Computed values

compound & space group & theory & result & observed \\
\hline
MgPt$_2$Sn$_2$ & Pmmn & r²SCAN+rVV10 & bulk modulus K 122 GPa & - \\
sulvanite copper niobium sulfide & - & r2SCAN & aa component of the lattice thermal conductivity tensor at room temperature (BTE with r2SCAN force constants) 4.24 W/mK; r2SCAN lattice thermal conductivity κ$_L$ in the b direction at room temperature from the phonon Boltzmann equation 4.24 W/mK; c-axis phonon thermal conductivity κ$_{ph}$ at room temperature (Boltzmann transport equation, r²SCAN meta-GGA) 4.24 W/mK; phonon mean free path at which the normalized cumulative κ$_L$ reaches 0.5 (BTE with r2SCAN, T = 300 K) 51.6 nm; isotopically pure average lattice thermal conductivity at room temperature (r2SCAN, BTE) 4.28 W/mK; four-phonon contribution to the total scattering rate of heat-carrying phonons at room temperature (BTE, r2SCAN) 9.5 % & thermal conductivity 2.71 W/(m K) (polycrystal, 323 K, laser flash) \\
Rb2MgGeTe4 & I-42m & DD-r²SCANH with spin-orbit coupling & DD-r2SCANH minimum direct gap minus fundamental gap 0.37 eV & - \\
W$_2$As$_3$ & C2/m & r2SCAN & formation energy from the elements -0.1 eV/atom & - \\